C28H12F4N4O2S2 (space group P-1) by r²SCAN+D3(BJ) => cell volume per atom 10.9 A^3/atom; vs experiment: volume = 11.58 Å³/atom (298 K, diffraction)
ordered Ga0.5Al0.5P0.5As0.5 (space group P3m1), biaxial ε_∥ = +1.5%, (0001) plane by DFT (PBEsol) => strain perpendicular to the (0001) plane -0.646 %
FeCaOTe (space group P21/m), biaxial ε_∥ = +2%, (001) plane by DFT (PBEsol) => calculated band gap 0.49 eV
GaCuNi3Ca2Si (space group P3m1) by MACE-MPA-0 (machine-learned potential) => c44 22.85 GPa, Poisson's ratio (Voigt–Reuss–Hill average) 0.269, aggregate compressional wave velocity V_P 4.930 km s⁻¹, S-wave velocity of the polycrystalline material 2.771 km s⁻¹, Debye temperature Θ_D from the average sound velocity 350.5 K
Sc2Ni2Zn (space group Immm), at 4 GPa by SOGGA => electronic DOS in a window of about ±0.2 eV centered on the Fermi energy 0.612 states/eV per atom
ordered PbCd2S0.5Se2.5 (space group P3m1) by DFT-LDA (remark: doubtful: it includes the strain energy of another functional's geometry) => ΔH_f -0.40 eV per atom
Ni3RuLa4 (space group Pmm2) by HSEsol (remark: doubtful: it relaxed to a cell whose proportions differ from the given one's by over 8%) => calculated band gap 0.00 eV
elemental silicon (space group C2/m) by GLLB-SC => calculated band gap 0.63 eV; vs experiment: Si (cubic, Fd-3m): band gap = 1.11 eV